NaCl-type potassium hydride was studied in PBEsol, where its V/N equals 22 Å3/atom. When it is measured, the volume is 23.15 Å³/atom (diffraction). LiGaSeS (Cm, no. 8) was studied in PET-OMAD-S (machine-learned potential), where its V/N equals 21 Å3/atom. Rh3Co2Ru7 (P-62m, no. 189) was studied in SevenNet-0 (machine-learned potential), where its V/N equals 14 Å3/atom. Within PBEsol, HfVPt5NiSi8 (Pm, no. 6) is found to have a V/N of 15 Å3/atom. Within MACE-MPA-0 (machine-learned potential), PdNiGeSi (Pmm2, no. 25) is found to have a V/N of 14 Å3/atom. Cs2Rb3KBr6 (Cmmm, no. 65) was studied in SevenNet-l3i5 (machine-learned potential), where its V/N equals 38 Å3/atom. Within MEAM (force field), FeNi4 (Immm) is found to have a V/N of 11 Å3/atom. AlGa5As4Sb2 (P1, no. 1) was studied in PBE, where its V/N equals 26 Å3/atom.